Task: estimate the N12-SX result for a 2D slab of Hf$_3$ZrS$_8$.
Answer: theoretical widest gap near the Fermi level 2.155 eV and theoretical gap between filled and empty levels 2.155 eV

In the lab, LuVO4 (I41/amd) shows an optical gap of 3.76 eV (at an unstated temperature, by optical absorption, on a single crystal).
Q: What does r²SCANh+SOC give for Ag substituting for V in zircon-type LuVO4 (I41/amd) (25% Ag)?
A: The theoretical widest gap near the Fermi level is 2.612 eV and the theoretical gap between filled and empty levels is 1.174 eV.

Task: estimate the HSE06 hybrid DFT result for Te substituting for Cl in Ba2NCl (R-3m) (1 in 7).
Answer: theoretical widest gap near the Fermi level 1.721 eV, theoretical gap between filled and empty levels 0.033 eV, net spin moment of the cell 0.991 μB and largest spin moment on one atom 0.121 μB

Q: What does r²SCANh give for the point defect $\mathrm{Se_{Br}}$ in KSrBr$_3$ (R$\bar{3}$, No. 148) (with 4.17% selenium)?
A: The theoretical widest gap near the Fermi level is 3.104 eV, the theoretical gap between filled and empty levels is 1.859 eV, the net spin moment of the cell is 1 μB and the largest spin moment on one atom is 0.521 μB.

Q: What does vdW-DF give for SnGe$_4$Se$_3$Te$_2$ (P1, No. 1) (remark: doubtful: it relaxed to a cell whose proportions differ from the given one's by over 8%)?
A: The theoretical widest gap near the Fermi level is 0.933 eV and the theoretical gap between filled and empty levels is 0.933 eV.

Q: What does PBEsol+D3(BJ) give for In$_4$Al$_4$P$_7$As (Pm, No. 6)?
A: The theoretical widest gap near the Fermi level is 1.141 eV and the theoretical gap between filled and empty levels is 1.141 eV.

Task: estimate the HSE06 hybrid DFT result for the point defect $\mathrm{Zr_{Gd}}$ in cubic GdNiSb (substituted fraction x = 1/8).
Answer: theoretical widest gap near the Fermi level 0.258 eV, theoretical gap between filled and empty levels 0.000 eV and largest spin moment on one atom 6.920 μB

Task: estimate the HSE06 hybrid DFT result for Se substituting for Br (site 2 of 2) in Fr5AuBr4 (Fmmm) (1 in 12).
Answer: theoretical widest gap near the Fermi level 1.679 eV, theoretical gap between filled and empty levels 0.709 eV and net spin moment of the cell 1 μB

When HfO2 (phase not stated) is measured, the band gap is 5.8 eV (approximate).
Task: estimate the DD-r²SCANH result for HfO2 (Pca21).
Answer: theoretical widest gap near the Fermi level 6.799 eV and theoretical gap between filled and empty levels 6.799 eV

Task: estimate the r2SCAN meta-GGA result for BeCdSSe (P3m1, No. 156).
Answer: theoretical widest gap near the Fermi level 1.581 eV and theoretical gap between filled and empty levels 1.581 eV

Experiment gives undoped AgAlO2 (β, cristobalite type) a band gap of 2.95 eV.
Q: What does DFT (PBEsol) give for a vanadium atom occupying an Al lattice site in AgAlO$_2$ (P6$_3$/mmc, No. 194) (substituted fraction x = 1/8)?
A: The theoretical widest gap near the Fermi level is 1.259 eV and the theoretical gap between filled and empty levels is 0.000 eV.

In experiments on undoped CaSnO3 (R-3), the band gap is 4.4 eV (powder, optical absorption).
Q: What does GW (G0W0@HSE06) give for Se substituting for Sn in CaSnO3 (R-3) (1 in 6)?
A: The theoretical widest gap near the Fermi level is 4.363 eV and the theoretical gap between filled and empty levels is 4.363 eV.

Q: What does DSH give for the point defect $\mathrm{Ge_{P}}$ (site 1 of 3) in Ga$_2$Al$_3$P$_5$ (I$\bar{4}$m2, No. 119) (substituted fraction x = 1/25)?
A: The theoretical widest gap near the Fermi level is 1.749 eV and the largest spin moment on one atom is 0.159 μB.

As measured, undoped GeS2 (amorphous) has an optical gap of 3.07 eV (298 K, Tauc gap).
Q: What does DD-RSH-CAM give for the point defect $\mathrm{Au_{Ge}}$ in GeS$_2$ (P4$_2$/nmc, No. 137) (substituted fraction x = 1/8) (remark: doubtful: the moment doesn't fit the electron count, so bands are partly filled on this k-mesh)?
A: The theoretical widest gap near the Fermi level is 0.477 eV, the theoretical gap between filled and empty levels is 0.000 eV, the net spin moment of the cell is 1.5 μB and the largest spin moment on one atom is 0.166 μB.

In the lab, La2SiO5 (P21/c) shows an optical gap of 4.94 eV (undoped, indirect-allowed Tauc plot, diffuse reflectance).
Task: estimate the HSE06 hybrid DFT result for the point defect $\mathrm{H_{O}}$ (site 4 of 5) in monoclinic La$_2$SiO$_5$ (substituted fraction x = 1/40).
Answer: theoretical widest gap near the Fermi level 4.788 eV, theoretical gap between filled and empty levels 1.250 eV, net spin moment of the cell 1 μB and largest spin moment on one atom 0.079 μB

Task: estimate the HSE06 hybrid DFT result for the point defect $\mathrm{V_{Te}}^{×}$ (next to 4 Cd) in Cd$_5$HgSe$_4$Te$_2$ (P3m1, No. 156) (supercell of 36 atoms).
Answer: theoretical widest gap near the Fermi level 0.752 eV and theoretical gap between filled and empty levels 0.752 eV

Q: What does HISS give for Bi substituting for Cu (4-fold site) in Cu2SO5 (C2/m) (25% Bi) (remark: doubtful)?
A: The theoretical widest gap near the Fermi level is 2.475 eV.

Task: estimate the HSE06 hybrid DFT result for the point defect $\mathrm{Si_{Sb}}$ (6-fold site) in a sheet of Bi$_2$Sb$_2$S$_3$Se$_3$ (substituted fraction x = 1/12).
Answer: theoretical widest gap near the Fermi level 1.320 eV and largest spin moment on one atom 0.077 μB

Task: estimate the r2SCAN meta-GGA result for double perovskite Ca$_2$ScOsO$_6$ (remark: not the ground state).
Answer: theoretical widest gap near the Fermi level 0.661 eV and theoretical gap between filled and empty levels 0.661 eV

Task: estimate the DD-r²SCANH result for β-Y2Si2O7 (C2/m).
Answer: theoretical widest gap near the Fermi level 8.354 eV and theoretical gap between filled and empty levels 8.354 eV

As measured, PdS (P42/m) has a band gap of 1.6 eV.
Task: estimate the HSE06 hybrid DFT result for vysotskite (PdS) (P4$_2$/m, No. 84).
Answer: theoretical widest gap near the Fermi level 0.877 eV and theoretical gap between filled and empty levels 0.877 eV

Q: What does evGW0@r²SCAN give for the point defect $\mathrm{Te_{Si}}$ (6-fold site) in BaSi$_4$O$_9$ (P$\bar{6}$c2, No. 188) (substituted fraction x = 1/8)?
A: The theoretical widest gap near the Fermi level is 5.513 eV and the theoretical gap between filled and empty levels is 5.513 eV.

Task: estimate the r²SCANh result for Nb2Mo2O11 (R-3m).
Answer: theoretical widest gap near the Fermi level 3.381 eV and theoretical gap between filled and empty levels 3.381 eV

Q: What does DFT (PBEsol) give for K substituting for Rb in Rb2LiAlH6 (Fm-3m) (1 in 8)?
A: The theoretical widest gap near the Fermi level is 2.192 eV and the theoretical gap between filled and empty levels is 2.192 eV.

Q: What does DFT (PBEsol) give for the point defect $\mathrm{Zn_{i}}^{×}$ in Ba$_3$ZnO$_4$ (R$\bar{3}$c, No. 167) (supercell of 32 atoms)?
A: The theoretical widest gap near the Fermi level is 1.613 eV and the theoretical gap between filled and empty levels is 1.613 eV.

Task: estimate the r²SCAN+rVV10 result for InGa2Sb3 (Cc).
Answer: theoretical widest gap near the Fermi level 0.309 eV and theoretical gap between filled and empty levels 0.309 eV

Task: estimate the HLE17 result for the point defect $\mathrm{In_{Al}}$ in Rb$_2$LiAlF$_6$ (P$\bar{3}$m1, No. 164) (substituted fraction x = 1/6).
Answer: theoretical widest gap near the Fermi level 7.353 eV and theoretical gap between filled and empty levels 7.353 eV

Task: estimate the HSE06+D3(BJ) result for the point defect $\mathrm{I_{Se}}$ (next to 1 In) in YInSe$_3$ (R3m, No. 160) (substituted fraction x = 1/21).
Answer: theoretical widest gap near the Fermi level 1.111 eV and theoretical gap between filled and empty levels 0.000 eV

Q: What does HSE06 hybrid DFT give for CaBiS$_2$Br (C2/m, No. 12)?
A: The theoretical widest gap near the Fermi level is 2.707 eV and the theoretical gap between filled and empty levels is 2.707 eV.

Task: estimate the DFT (PBEsol) result for As substituting for S in MgCd3S2Se2 (Fmm2) (1 in 8).
Answer: theoretical widest gap near the Fermi level 0.782 eV and theoretical gap between filled and empty levels 0.000 eV

Q: What does M05 give for the point defect $\mathrm{V_{Se}}^{×}$ (site 4 of 8) in Cu$_4$Ga$_3$AlSe$_8$ (P1, No. 1) (supercell of 32 atoms)?
A: The theoretical widest gap near the Fermi level is 2.863 eV and the theoretical gap between filled and empty levels is 2.863 eV.

Task: estimate the HSE06 hybrid DFT result for Ba$_4$SeTe$_3$ (Cmmm, No. 65).
Answer: theoretical widest gap near the Fermi level 2.368 eV and theoretical gap between filled and empty levels 2.368 eV